Simulation summary

Mn-Pt compound Mn3Pt2 in P4/mmm, no. 123, +1% uniaxial strain along [100]
functional: DFT (PBEsol)
remark: not the ground state; doubtful
cell volume per atom: 14 Å3/atom

NaMg2AlS4 (sodium magnesium aluminum sulfide) in I-42m, no. 121
functional: DFT (PBEsol)
cell volume per atom: 22 Å3/atom

SrSi2 (strontium silicide) in P63/mmc, no. 194
functional: r2SCAN meta-GGA
cell volume per atom: 23 Å3/atom
lab value: SrSi2 (P4132): volume = 23.26 Å³/atom (diffraction)

tiemannite (HgSe), -1.5% uniaxial strain along [111]
functional: DFT-LDA
cell volume per atom: 28 Å3/atom
lab value: unstrained HgSe (F-43m): volume = 27.98 Å³/atom (diffraction)